First-principles data

At the r²SCAN+rVV10 level, Rh₅NiAl₆ [#65] shows a volume of 13 Å^3/atom.
Measurements on unstrained Ta2PdS6 (C2/m) find a volume of 19.25 Å³/atom (diffraction). According to rVV10, Ta2PdS6 [C2/m] (-1.5% biaxial strain in the (001) plane) has a volume of 20 Å^3/atom.
At the PET-OMat-S (machine-learned potential) level, Zr₂Ta₂C₃ [#12] shows a volume of 14 Å^3/atom.
According to DFT-LDA, 1T-vanadium disulfide (under 6 GPa) has a volume of 14 Å^3/atom.
As measured, KScS2 (R-3m) has a volume of 22.76 Å³/atom (292 K, diffraction). According to DFT (PBEsol), KScS₂ [#194] has a volume of 22 Å^3/atom.
According to r2SCAN meta-GGA, In₅GaAlP₇ [#160] (-2.4% isotropic strain within the (0001) plane) has a volume of 23 Å^3/atom.
According to r²SCAN+rVV10, PoSe₂ [#166] has a volume of 30 Å^3/atom.
According to MACE-MPA-0+D3(BJ) (machine-learned potential), BaSrCa₂As₂O [#107] has a volume of 25 Å^3/atom.
In the lab, S (Fddd) shows a volume of 25.78 Å³/atom (diffraction). According to PET-OMAD-S+D3(BJ) (machine-learned potential), sulphur [#14] has a volume of 22 Å^3/atom.
According to DFT (PBEsol), Ti₅Ir₃Ga₂ [#156] has a volume of 15 Å^3/atom.
Measurements on Pb3O4 (P42/mbc) find a volume of 18.20 Å³/atom (293 K, diffraction). At the SevenNet-0 (machine-learned potential) level, red lead (Pb₃O₄) shows a volume of 20 Å^3/atom.
When CB4Cl6O (R3m) is measured, the volume is 22.69 Å³/atom (292 K, diffraction). At the DFT-LDA level, CB₄Cl₆O [#160] shows a volume of 19 Å^3/atom.